When O1 Zn1 in I4cm (-1.5% isotropic strain within the (110) plane) is calculated with Tersoff (force field) (remark: doubtful: it relaxed to a cell whose proportions differ from the given one's by over 8%), the average volume per atom is 14.1 A^3/atom. Experiment gives unstrained O1 Zn1 (P63mc) a volume of 11.90 Å³/atom (293 K, diffraction).
We ran HSE06 on ordered Lu$_2$Se$_{2.5}$S$_{0.5}$ in Pm and found that its density is 6.810 g cm⁻³, its average nearest-neighbour interatomic distance is 2.716 Å, its lattice parameter a is 6.959 Å, its lattice parameter b is 4.029 Å, its c lattice constant is 10.03 Å and its β (conventional cell) is 102.3 °.
When Ba4 Hf3 O10 in I4/mmm (+0.75% shear, axes [100] and [001]) is calculated with PBEsol, the computed minimum direct band gap is 3.600 eV.
We ran HSE06 on Fe1 Ge1 N2 in P6$_3$/mmc and found that its enthalpy of formation is 0.51 eV/atom.
We ran r2SCAN+SOC on Y3Sb2S in P-3m1 and found that its enthalpy of formation is -1.67 eV/atom.
When Al2 Ir3 Mo1 in P4/mmm is calculated with PBEsol, the N(E) within ~0.4 eV of E$_F$ is 0.330 states/eV per atom.
We ran HSEsol+SOC on Ir1 Sn2 in I4/mcm (in the unit cell of CoSn$_2$) and found that its computed VBM–CBM gap is 0.00 eV. Experimentally, unstrained Ir1 Sn2 (Fm-3m) has a band gap of 0 eV (a metal, no gap).
When ZrTiV2O8 in P1 is calculated with MVS, the N(E) within ~0.4 eV of E$_F$ is 0.302 states/eV per atom, the DOS spin polarization near E$_F$ is 99.53 % and the highest spin magnetic moment among all atomic sites is 1.053 Bohr magnetons.